How well do first-principles methods describe Fe3(SO4)4·14H2O (P-1)?

Density
- calculated, r²SCAN+rVV10: 2.3 g/cm³
- calculated, r²SCAN+U+rVV10: 2.28 g/cm³
- expt.: 2.173 g/cm³ (roemerite, calculated from X-ray cell)
- expt.: 2.17 g/cm³ (römerite)

Volume
- calculated, r²SCAN+U+rVV10: 9 Å³/atom
- calculated, r²SCAN+rVV10: 8.93 Å³/atom
- expt.: 9.45 Å³/atom (diffraction)